Computed values

With MACE-MPA-0 (machine-learned potential), we obtain for Th2Cu (I4/mcm, #140) an elastic constant C44 of 27.59 GPa, a Poisson's ratio (Hill average) of 0.352, a longitudinal speed of sound in a polycrystal of 2.911 km/s, a transverse speed of sound in a polycrystal of 1.392 km/s and an elastic Debye temperature of 157.2 K.

With optB88-vdW, we obtain for SnCdS2 (P-6m2, #187) a volume of 31.9 Å³ per atom.

With LDA, we obtain for ordered Hf0.5Ti0.5WO4 (Cmm2, #35) (biaxially strained by +0.75% in the (001) plane) a density of states within about 0.4 eV of the Fermi level of 0.438 states/eV per atom.

With PET-MAD-S 1.6 (machine-learned potential), we obtain for YHfRu2 (P4/mmm) a shear modulus (Hill average) of 59.91 GPa, a Young's modulus (Hill average) of 157.6 GPa, an elastic constant C11 of 301.0 GPa, an elastic constant C12 of 64.73 GPa, an elastic constant C13 of 67.52 GPa and an elastic constant C33 of 278.4 GPa.

Calculations on SnWO5 (Pm) (+0.5% biaxial strain in the (001) plane) with PBEsol (remark: doubtful) yield a mean electron effective mass of 0.47 electron masses.

With PBE, we obtain for ordered Ge1.5Si1.5N4 (Imm2, #44) (biaxially strained by +0.75% in the (100) plane) a mean electron effective mass of 0.38 electron masses.

Calculations on MnCu2Hf2F14 (P1, #1) with PBE+U yield a volume of 13.8 Å³ per atom.

Calculations on KTi2TaO6 (P4mm, #99) (lattice fixed to that of KSc2TaO6) with PBE yield a density of states within about 0.2 eV of the Fermi level of 0.214 states/eV per atom and a spin polarisation near the Fermi level of 66.12 %.

With HSE06, we obtain for ordered Ge0.125Si0.875 (Cm, #8) a computed smallest direct gap of 1.552 eV.

Calculations on α-Ga2O3 (R-3c, #167) (under uniaxial strain of -2% in the [0001] direction) with LDA yield a volume of 9.5 Å³ per atom. Experimentally, unstrained Ga2O3 (C2/m) has a volume of 10.44 Å³/atom (273 K, diffraction).

Calculations on ordered Na0.5Li1.5CO3 (C2/m, #12) (P = 12 GPa) with PBE yield a mean electron effective mass of 1.78 electron masses.

Calculations on B2 NiAl (Pm-3m, #221) (under uniaxial strain of -1% in the [111] direction) with EAM (force field) (remark: without LO-TO splitting) yield a highest zone-center phonon frequency of 337 cm⁻¹.

With PBEsol, we obtain for zinc-blende CdO (biaxially strained by -0.75% in the (001) plane) a lowest optical phonon at the zone centre (negative if imaginary) of 334.1 cm⁻¹.

With PBE, we obtain for GeSnO4 (P21/c) (remark: without LO-TO splitting) a highest zone-center phonon frequency of 741 cm⁻¹.

With PBE, we obtain for Na2CaNI (P4/mmm, #123) (under uniaxial strain of +3% in the [100] direction) a computed band gap of 0.00 eV.

Calculations on SrTaNb2O6 (Amm2, #38) with r²SCAN yield a density of states within about 0.2 eV of the Fermi level of 0.253 states/eV per atom.

With PET-MAD-S 1.6+D3(BJ) (machine-learned potential), we obtain for ordered In0.8Ga0.2P0.2Sb0.8 (Cm, #8) a formation energy of -0.21 eV per atom.

Calculations on Cs2LiSbBr6 (Amm2, #38) (+1.5% [001]/[100] shear strain) with PET-MAD-S 1.6 (machine-learned potential) yield an energy relative to the unstrained cell of 0.098 meV/atom and a shear stress of 0.099 GPa.

Calculations on CoNiGeSi (P2_1, #4) (biaxially strained by -2% in the (001) plane) with PET-MAD-S 1.6 (machine-learned potential) yield a volume of 11.4 Å³ per atom.

With LDA, we obtain for HFeO2 (Pmn2_1, #31) a lattice constant a of 2.750 Å, a lattice constant b of 4.159 Å, a lattice constant c of 4.646 Å, a density of 5.553 g/cm³, a mean distance to the nearest neighbour of 1.355 Å and a shortest distance from Fe to its first shell of neighbours of 1.884 Å. Experiment gives HFeO2 (δ', feroxyhyte) a density of 4.2 g/cm³.

With r²SCAN, we obtain for Heusler LuCu2In (Fm-3m, #225) a density of states within about 0.2 eV of the Fermi level of 0.302 states/eV per atom and a mean Fermi velocity of 7.601 10⁵ m/s.

With PBE+U, we obtain for Gd2Mn2Al (Cmce, #64) a largest spin moment on one atom of 7.130 μB.

With PBEsol, we obtain for ZrPt2NiGe4 (Pm, #6) ([010] axis strained by +2%, remaining dimensions unchanged) a mean distance to the nearest neighbour of 2.486 Å, a shortest distance from Pt to its first shell of neighbours of 2.521 Å and a longest distance from Pt to its first shell of neighbours of 3.101 Å.

With PBE, we obtain for LaCu2 (P6/mmm, #191) a volume of 20.8 Å³ per atom. In the lab, it shows a volume of 20.81 Å³/atom (diffraction).

Calculations on PbIrPAs (P3m1) with r²SCAN yield a density of states within about 0.2 eV of the Fermi level of 0.385 states/eV per atom and a mean Fermi velocity of 6.910 10⁵ m/s.

With rigid-ion Morse (force field), we obtain for SnGeSiO6 (P2, #3) (remark: without LO-TO splitting) a highest zone-center phonon frequency of 1049 cm⁻¹.

Calculations on ordered PbZr0.5Ti0.5O3 (P4mm, #99) with LDA (remark: doubtful: it includes the strain energy of another functional's geometry) yield an energy relative to the P4/mmm structure of -46.55 meV/atom.

Calculations on ordered Cd0.75Zn0.25S (P3m1, #156) (biaxially strained by +2.4% in the (0001) plane) with PET-OMAD-S (machine-learned potential) yield an energy relative to the unstrained cell of 7.949 meV/atom and a mean in-plane stress, positive in tension of 2.237 GPa.

With optB88-vdW, we obtain for ordered W0.5Mo0.5S2 (P-6m2, #187) a bulk modulus of 62 GPa.

Calculations on SnMoS4 (Imma) with MACE-MPA-0 (machine-learned potential) yield a lowest optical phonon at the zone centre (negative if imaginary) of -177.3 cm⁻¹.

With PBE, we obtain for t-HfO2 (P = 2.5 GPa) a lattice constant a of 3.577 Å, a lattice constant c of 5.192 Å, a density of 10.53 g/cm³, a mean distance to the nearest neighbour of 2.063 Å, a shortest distance from O to its first shell of neighbours of 2.063 Å and a longest distance from O to its first shell of neighbours of 2.063 Å. As measured, HfO2 (phase not stated) at ambient pressure has a density of 10.108 g/cm³ (X-ray diffraction).

With PET-OMat-S (machine-learned potential), we obtain for Ba3PbMn4O12 (P-3m1, #164) (remark: not the ground state) a lowest optical phonon at the zone centre (negative if imaginary) of -147.2 cm⁻¹.